Computed values

Ga<sub>2</sub>Al<sub>2</sub>B<sub>3</sub>As<sub>7</sub> (space group I-4m2), -1.2% axial strain in the [100] direction by DFT (PBEsol) => hole mass (harmonic mean over directions) 0.194 m_e, energy relative to the unstrained cell 1.351 meV/atom, uniaxial stress, positive in tension -1.936 GPa
LaYSc2O6 (space group P-3m1), -1.5% biaxial strain in the (0001) plane by r2SCAN meta-GGA => lattice constant a 3.610 Å, lattice constant c 12.51 Å, density 4.867 g/cm³, mean distance to the nearest neighbour 2.118 Å, shortest distance from Y to its first shell of neighbours 2.305 Å, longest distance from Y to its first shell of neighbours 2.305 Å
As2Sb2SeTe5 (space group Pm), -0.5% biaxial strain in the (001) plane by PBE+D3(BJ) => energy relative to the unstrained cell 0.356 meV/atom, mean in-plane stress, positive in tension -0.390 GPa
L12 Pt<sub>3</sub>Zn (space group Pm-3m) by DFT (PBEsol) => volume 14.5 Å³ per atom; vs lab value: volume = 14.75 Å³/atom (diffraction)
Hf<sub>2</sub>P (space group P-62m), (0001) biaxial strain, ε<sub>∥</sub> = +3%, ε<sub>⊥</sub> = 0 by DFT-LDA => density of states within about 0.2 eV of the Fermi level 0.868 states/eV per atom
Ag<sub>6</sub>Al<sub>5</sub>GaO<sub>12</sub> (space group P-31m) by RPBE => calculated band gap 1.52 eV
Ge<sub>2</sub>Si<sub>3</sub>O<sub>10</sub> (space group C2), (001) biaxial strain, ε = +0.5% by DFT (PBE) => volume 22.2 Å³ per atom
Ba<sub>2</sub>TiSnO<sub>6</sub> (space group P4/mmm), (110) biaxial strain, ε = -3% by DFT-LDA => lattice constant a 4.014 Å, lattice constant c 7.791 Å, density 7.114 g/cm³, mean distance to the nearest neighbour 2.119 Å, shortest distance from Ti to its first shell of neighbours 1.879 Å, longest distance from Ti to its first shell of neighbours 2.007 Å
Lu4ScGaAl2O12 (space group R3), +1.2% uniaxial strain along [1-100] by DFT (PBE) (remark: doubtful: it includes the strain energy of another functional's geometry) => energy relative to the unstrained cell -0.894 meV/atom
In<sub>5</sub>AlP<sub>6</sub> (space group P-4m2), at a pressure of 6 GPa by HSE06@PBE => calculated band gap 2.07 eV
samarium iron sulfide (SmFe6S8) (space group R-3) by DFT (PBE) => volume 15.7 Å³ per atom
wurtzite beryllium telluride by GW (G0W0@PBE) => calculated smallest direct gap 3.749 eV; vs lab value: BeTe (zinc blende, F-43m): smallest direct gap = 4.1 eV (300 K, optical reflection)